Computed values

PBE run on NaGdGa₆ (space group P4/mmm), -4.5% biaxial (110) strain at constant perpendicular cell length finished: density of states N(E) averaged over approximately EF ± 0.2 eV = 0.440 states/eV per atom, spin polarization P close to the Fermi level = -8.50 %, largest local spin magnetic moment μ_spin = 6.789 μ_B, strain-induced change in total energy = 32.56 meV/atom, half-trace of the in-plane stress tensor (compression negative) = -6.449 GPa
LAK run on MoP (space group P-6m2), shear strain of +2.25% between the [1-100] and [11-20] directions finished: density of states N(E) averaged over approximately EF ± 0.2 eV = 0.374 states/eV per atom, Fermi-surface average of vF = 6.278 10⁵ m/s, strain-induced change in total energy = 2.780 meV/atom, shear stress = 2.692 GPa
PBEsol run on GeGa₂Te₄, nanosheet finished: density of states N(E) averaged over approximately EF ± 0.2 eV = 0.289 states/eV per atom
optB88-vdW run on Ba₂HgCdO₄ (space group P4/mmm) finished: density of states N(E) averaged over approximately EF ± 0.2 eV = 0.124 states/eV per atom
PBE run on TaHfN (space group P4/nmm) finished: density of states N(E) averaged over approximately EF ± 0.2 eV = 0.469 states/eV per atom, Hill shear modulus = 78.38 GPa, Young's modulus (Voigt–Reuss–Hill average) = 208.8 GPa, elastic stiffness c11 = 354.1 GPa, elastic stiffness c12 = 160.5 GPa, elastic stiffness c13 = 145.4 GPa
PBEsol run on MgSnBi₂ (space group R3m) finished: density of states N(E) averaged over approximately EF ± 0.2 eV = 0.368 states/eV per atom, Fermi-surface average of vF = 7.112 10⁵ m/s
PBEsol run on Cd2Sn2S3Te (space group P3m1), on the lattice of Cd2Zn2S3Te finished: density of states N(E) averaged over approximately EF ± 0.2 eV = 0.415 states/eV per atom
PBE run on SrMnPb₂ (space group I4/mmm) (remark: not the ground state) finished: density of states N(E) averaged over approximately EF ± 0.2 eV = 0.796 states/eV per atom, spin polarization P close to the Fermi level = -15.38 %, largest local spin magnetic moment μ_spin = 3.763 μ_B
PBE run on rock-salt ZrN (space group Fm-3m) finished: density of states N(E) averaged over approximately EF ± 0.2 eV = 0.339 states/eV per atom, Fermi-surface average of vF = 10.06 10⁵ m/s, Hill shear modulus = 150.8 GPa, Young's modulus (Voigt–Reuss–Hill average) = 376.7 GPa, elastic stiffness c11 = 533.8 GPa, elastic stiffness c12 = 108.4 GPa; vs measured: shear modulus = 160 GPa, Young's modulus = 510 GPa (fcc), C11 = 471 GPa (295 K, neutron scattering), C12 = 88 GPa (295 K, neutron scattering)
optB88-vdW run on TaReS4 (space group P-6m2) finished: density of states N(E) averaged over approximately EF ± 0.2 eV = 0.715 states/eV per atom, Hill shear modulus = 25.82 GPa, Young's modulus (Voigt–Reuss–Hill average) = 67.64 GPa, elastic stiffness c11 = 162.5 GPa, elastic stiffness c12 = 98.21 GPa, elastic stiffness c13 = 6.48 GPa
SCAN run on TiPdAgSi (space group F-43m) finished: density of states N(E) averaged over approximately EF ± 0.2 eV = 0.587 states/eV per atom, Fermi-surface average of vF = 2.803 10⁵ m/s
AM05+SOC run on PdNiSi (space group P3m1), uniaxial strain ∥ [1-100]: +1.5%, transverse dimensions constant finished: density of states N(E) averaged over approximately EF ± 0.2 eV = 0.510 states/eV per atom
PBEsol run on rock-salt NbC, pressurized to 4.5 GPa finished: density of states N(E) averaged over approximately EF ± 0.2 eV = 0.354 states/eV per atom, Fermi-surface average of vF = 8.274 10⁵ m/s, Drude plasma energy ħω_p averaged over directions = 7.673 eV, ρ0λ averaged over transport directions = 6.981 10⁻¹⁶ Ω m²
LAK run on Hf₃Zr₂C₄N (space group Cm), -2% (100) biaxial strain finished: density of states N(E) averaged over approximately EF ± 0.2 eV = 0.137 states/eV per atom
r²SCAN run on LaCrGe3 (space group P63/mmc), spins ferromagnetic finished: density of states N(E) averaged over approximately EF ± 0.2 eV = 0.405 states/eV per atom, spin polarization P close to the Fermi level = 35.91 %, largest local spin magnetic moment μ_spin = 2.389 μ_B; vs measured: LaCrGe3 (hexagonal BaNiO3-type, P63/mmc): ordered moment = 1.25 μB (for Cr)
PBE run on Fe₂Co₄PbSi (space group R-3m) (remark: doubtful) finished: density of states N(E) averaged over approximately EF ± 0.2 eV = 0.630 states/eV per atom, spin polarization P close to the Fermi level = -25.63 %
PBE run on simple cubic Bi (space group Pm-3m), pressurized to 1 GPa finished: density of states N(E) averaged over approximately EF ± 0.2 eV = 0.565 states/eV per atom, Fermi-surface average of vF = 16.67 10⁵ m/s
LDA (VWN) run on MoIr2Si6 (space group P-3m1), at 5 GPa finished: density of states N(E) averaged over approximately EF ± 0.2 eV = 0.344 states/eV per atom
PBE run on Zr₃Mo₂N₅ (space group R-3m), pressurized to 6 GPa finished: density of states N(E) averaged over approximately EF ± 0.2 eV = 0.480 states/eV per atom
PW91 run on CuCoNi2Al4 (space group Pmmm), +2% uniaxial strain along [010] finished: density of states N(E) averaged over approximately EF ± 0.2 eV = 0.458 states/eV per atom
LDA run on Ni₂GeSi (space group Pmc2₁), +2.4% biaxial (001) strain at constant perpendicular cell length finished: density of states N(E) averaged over approximately EF ± 0.2 eV = 0.314 states/eV per atom
PBE run on Al₂Nb (space group P6/mmm) finished: density of states N(E) averaged over approximately EF ± 0.2 eV = 0.597 states/eV per atom, Fermi-surface average of vF = 4.345 10⁵ m/s
PBEsol run on Ni6GeSi2 (space group P-62m) finished: density of states N(E) averaged over approximately EF ± 0.2 eV = 0.365 states/eV per atom
PBE run on Cu₆PdSn (space group P4/mmm) finished: density of states N(E) averaged over approximately EF ± 0.2 eV = 0.334 states/eV per atom
PW91 run on SnSeTe, nanosheet finished: density of states N(E) averaged over approximately EF ± 0.2 eV = 0.720 states/eV per atom
SCAN run on Ag2CoAl (space group P3m1), at 2.5 GPa finished: density of states N(E) averaged over approximately EF ± 0.2 eV = 0.386 states/eV per atom, Fermi-surface average of vF = 5.863 10⁵ m/s, spin polarization P close to the Fermi level = -14.76 %, largest local spin magnetic moment μ_spin = 1.487 μ_B
revTPSS run on LaTi₃Si₄ (space group Pm), -2.4% (010) biaxial strain finished: density of states N(E) averaged over approximately EF ± 0.2 eV = 0.578 states/eV per atom
PBEsol run on MnFe₄Co₂ (space group Fmm2) finished: density of states N(E) averaged over approximately EF ± 0.2 eV = 1.046 states/eV per atom, spin polarization P close to the Fermi level = -7.72 %, largest local spin magnetic moment μ_spin = 2.604 μ_B
PW91 run on HfCo₂ (space group Fd-3m) finished: density of states N(E) averaged over approximately EF ± 0.2 eV = 1.266 states/eV per atom
LDA run on PtAgCuAl (space group F-43m) finished: density of states N(E) averaged over approximately EF ± 0.2 eV = 0.313 states/eV per atom, Fermi-surface average of vF = 10.77 10⁵ m/s
PBE+D3(BJ) run on AuAg₂In₃ (space group Amm2) finished: density of states N(E) averaged over approximately EF ± 0.2 eV = 0.297 states/eV per atom
rev-vdW-DF2 run on Pb₂Ga₂Te₅ (space group P-3m1) (remark: doubtful: it relaxed to a cell whose proportions differ from the given one's by over 8%) finished: density of states N(E) averaged over approximately EF ± 0.2 eV = 0.424 states/eV per atom